* ErKS2 (No. 166): DFT-r2SCAN ΔHf -2.19 eV atom⁻¹
* HgRu2Ba2As2 (No. 123): r2SCAN+rVV10 ΔHf -0.76 eV atom⁻¹
* Sc4Li3Po8 (No. 164): r2SCAN+rVV10 density 7.23 g cm⁻³, decomposition energy (negative if stable) 21 meV atom⁻¹, cohesive energy per atom 3.80 eV atom⁻¹, D(EF) 0.19 per eV per atom
* CsSbF6 (R-3): DFT-r2SCAN total magnetic moment per atom 0.00 μB per atom
* PbFCl-type SrClF: r2SCAN+rVV10 ΔHf -3.68 eV atom⁻¹
* Ga5CoTi (No. 129): DFT-r2SCAN density 7.15 g cm⁻³, decomposition energy (negative if stable) 39 meV atom⁻¹, cohesive energy per atom 3.65 eV atom⁻¹, D(EF) 0.49 per eV per atom
* Si: silicon with 2 O added, structure c92d69: PBEsol net change in energy since the start -0.40 eV
* Hf2BCl2 (No. 166): rev-vdW-DF2 V/N 18.6 Å3/atom
* AlHf2 (No. 140), (211) face: DFT-r2SCAN E_vac − EF 4.18 eV
* NiBaSi (No. 62), (100) face, ISPIN = 1: DFT-r2SCAN specific surface energy 0.78 J m⁻²
* Sr2MnIrGe2 (P-4m2): DFT-r2SCAN V/N 25.1 Å3/atom
* ZnRhY (No. 62): r2SCAN+rVV10 total magnetic moment per atom 0.00 μB per atom
* Al2O3: α-Al2O3 with 1 Al, 1 F and 2 N added, and 3 O removed, in charge state +2, structure 791a90: PBEsol net change in energy since the start -2.52 eV
* Ir on BO2-terminated BaZrO3 under −1% strain with Ti in the oxide surface region: LDA oxide-equivalent thickness of the dead layer 0.370 Å of SiO₂, interfacial separation energy 3.93 J m⁻²
* corundum-type Nb2Mg4O9: DFT-r2SCAN ΔHf -3.00 eV atom⁻¹; vs measured: formation enthalpy = -4424 kJ/mol (powder, DSC heat of reaction of MgO with Nb2O5)
* Bi2Ba4O (No. 139), (001) face: DFT-PBE ionization energy 2.90 eV